Calculated properties

At the DFT-HSE06 level, BiI$_{3}$ [No. 63] shows a calculated minimum direct band gap of 2.79 eV and a bandgap calculated with spin–orbit coupling (SOC) of 1.57 eV. When BiI3 (R-3) is measured, the smallest direct gap is 1.96 eV (single crystal, spectroscopic ellipsometry) and the band gap is 1.7 eV. At the DFT-r2SCAN level, Ir$_{4}$Cu$_{2}$Ga$_{9}$ [No. 116] shows a cell volume per atom of 16 Å³ per atom. According to DFT-HSE06, LaBi15W8O48 [P1] has a calculated bandgap energy of 3.2 eV. At the DFT-r2SCAN level, Lu$_{16}$Ti$_{15}$TeO$_{56}$ [No. 166] shows a total magnetic moment per atom of 0.0 μ_B/atom. At the DFT-PBEsol level, the (20$\bar{1}$) surface of Th$_{2}$Cr$_{2}$C$_{3}$ [No. 12] (spin-unpolarized) shows a γ$_{surf}$ of 2.1 J/m². According to DFT-PBEsol, Al$_{6}$Zr$_{20}$N$_{15}$ [No. 38] has a cell volume per atom of 14 Å³ per atom. According to DFT-r2SCAN, Lu$_{3}$HfN$_{4}$ [No. 166] has a shear modulus μ of 167 GPa and an E of 396 GPa. At the DFT-r2SCAN level, PdAu$_{6}$Tl [No. 139] shows a B$_{0}$ of 133 GPa. At the r²SCAN+U level, SrTi4(PO4)6 [R-3] shows a B$_{0}$ of 68 GPa. According to DFT-r2SCAN, Zr3AlC [Pm-3m] has a B$_{0}$ of 142 GPa. According to DFT-r2SCAN, the neutral nitrogen vacancy (VN) in Sr$_{2}$Ni$_{2}$BN$_{3}$ [No. 123] (μ_N at the N-rich limit) has a formation enthalpy of 2.0 eV. According to DFT-r2SCAN, CoNi [R-3m] has an enthalpy of formation of 0.0 eV atom⁻¹. At the DFT-r2SCAN level, KPd$_{2}$ [No. 194] shows a B$_{0}$ of 68 GPa. At the DFT-HSE06 level, HgF$_{2}$·H$_{2}$O [No. 2] shows a calculated minimum direct band gap of 3.64 eV and a bandgap calculated with spin–orbit coupling (SOC) of 3.54 eV. According to DFT-r2SCAN, HfNbC$_{2}$ [No. 123] (face: (2 1 0)) has a minimum surface energy among terminations of the (210) plane of 2.28 J/m². At the DFT-r2SCAN level, Au$_{2}$Ta$_{12}$N$_{11}$ [No. 194] shows a cell volume per atom of 12 Å³ per atom.